Calculations on TaSbSe5 [Pm] with mBJ (remark: doubtful: the gap is so narrow that the bands may be crossed or inverted) yield a theoretical smallest direct gap of 0.121 eV.
With PBE0@PBE, we obtain for YIn2N3 [C2/c] (-4.5% biaxial strain in the (001) plane) a theoretical smallest direct gap of 2.885 eV.
With r²SCAN, we obtain for K5ClBr4 [I4/mmm] a theoretical smallest direct gap of 4.995 eV.
Calculations on Cs2PbSnCl6 [P4/m] (-3% uniaxial strain along [110]) with HSE06@PBE yield a theoretical smallest direct gap of 1.896 eV.
Calculations on HfZrO4 [P-4m2] with GW (G0W0 from LDA) yield a theoretical smallest direct gap of 6.130 eV.
Calculations on rhombohedral perovskite KNbO3 with GGA-PBE yield a theoretical smallest direct gap of 3.066 eV.
Calculations on rock-salt GaN [Fm-3m] with PBEsol+SOC yield a theoretical smallest direct gap of 2.725 eV. Experimentally, GaN (wurtzite, P63mc) has a band gap of 3.4 eV (optical).
Calculations on Cu6SnMoS8 [Pm] (+1% biaxial strain in the (001) plane, other dimensions held) with rev-vdW-DF2 (remark: doubtful: the gap is so narrow that the bands may be crossed or inverted) yield a theoretical smallest direct gap of 0.575 eV.
Calculations on HfZr2TiO8 [Cm] (+2.25% uniaxial strain along [100], other dimensions held) with GGA-PBE yield a theoretical smallest direct gap of 3.035 eV.
Calculations on α-MgCl2 [R-3m] (+1% biaxial strain in the (0001) plane) with PBE+D3(BJ) yield a theoretical smallest direct gap of 5.439 eV. When unstrained MgCl2 (R-3m) is measured, the band gap is 9.2 eV.
Calculations on SnGe2Se3 [P3m1] with GGA-PBEsol yield a theoretical smallest direct gap of 0.205 eV.
With GFN1-xTB (tight binding), we obtain for B6N3AsP2 [Cm] (+3% biaxial strain in the (001) plane) a theoretical smallest direct gap of 1.186 eV.